Calculated properties

| Formula | Symmetry | System | Theory | Volume [Å³/atom] | experiment |
|---|---|---|---|---|---|
| rock-salt NaCl | Fm-3m | - | DFT (PBE) | 22.9 | volume = 22.43 Å³/atom (diffraction) |
| zinc-blende InP | F-43m | -0.75% uniaxial strain along [001] | DFT-LDA | 24.6 | unstrained InP (F-43m): volume = 25.03 Å³/atom (diffraction) |